Simulation summary

K2SrP4O12 [I-4] by DFT (PBE) → volume 16 Å³/atom; vs experiment: volume = 14.83 Å³/atom (diffraction)
orthorhombic As2CsPtRb [Cmcm, #63] by HSE06 hybrid DFT → theoretical band gap 1.3 eV
hexagonal As2BaNi3 [P6/mmm, #191] by r2SCAN meta-GGA → formation energy -0.4 eV/atom
monoclinic FeLa2NaO6 [P21/c, #14] by r2SCAN+U → formation energy -2.7 eV/atom
tetragonal C2Si2U3 [I4/mmm, #139] by r2SCAN meta-GGA → volume 17 Å³/atom
InSiI5 [Cmme] by r2SCAN+rVV10 → net magnetic moment 0.0 μB/atom
monoclinic FeGaLi2O4 [P2/m, #10] by r2SCAN+U → theoretical least direct gap 2.10 eV
Li2SiF6 [P31c] by HSE06 hybrid DFT → formation energy -3.2 eV/atom; vs experiment: Li2SiF6 (P321): formation enthalpy = -688.1 kcal/mol (298 K)
Cu3Au-type Cu3Pt, (111) facet by r2SCAN meta-GGA → surface energy 1.6 J/m2
monoclinic B4Ir9La3Pb2 [C2/m, #12], spin polarization neglected by r2SCAN meta-GGA → volume 16 Å³/atom
tetragonal AlCdInTe4 [I-4, #82] by HSE06 hybrid DFT → formation energy -0.6 eV/atom
monoclinic Ge2S5Sr [Cm, #8] by HSE06 hybrid DFT → theoretical least direct gap 3.56 eV